Calculated properties

Crystal	Space group	Case	Method	Remark	Result	experiment
Ca2Ge	Fm-3m	+1.5% biaxial strain in the (001) plane	DFT-PBE	-	V/N 32.0 Å³/atom	unstrained Ca2Ge (P63mc): volume = 31.39 Å³/atom (diffraction)
ordered W0.5Mo0.5Se2	P-6m2	-	rVV10	-	V/N 21.5 Å³/atom	-
Si5C4Ge	P3m1	at 4 GPa	DFT-PBEsol	-	ΔV/V0 -3.706 %	-
LiMnMo2O8	C2/c	-	DFT-r2SCAN	-	net magnetic moment μ 0.33 Bohr magnetons per atom	-
Pb3FeN3	P63/m	-	DFT (LDA)	-	DOS near EF (about ±0.4 eV) 0.604 states/eV per atom	-
ordered SnS1.25Se0.75	Cm	-	DFT (LDA)	doubtful: it includes the strain energy of another functional's geometry	enthalpy of formation -0.41 eV per atom	-
In4PN3	P-43m	-	PBE+D3	-	bulk modulus K 96 GPa	-
ZrNb5	P2/m	-	DFT-PBEsol	-	DOS near EF (about ±0.2 eV) 1.505 states/eV per atom	-
TiAl	P-6m2	-	PET-OMat-S (machine-learned potential)	-	V/N 16.6 Å³/atom	-
AlPb2TaO6	Amm2	-	SevenNet-l3i5 (machine-learned potential)	without LO-TO splitting	ω_max(Γ) 703 cm-1	-
TiNbCN	P4/mmm	on the lattice of HfNbCN	DFT-r2SCAN	-	DOS near EF (about ±0.2 eV) 0.424 states/eV per atom; mean Fermi speed 6.719 10⁵ m/s	-
ordered Hf0.75Zr0.25O2	P-42m	-	B3LYP	-	computed direct gap Eg,dir 6.477 eV	-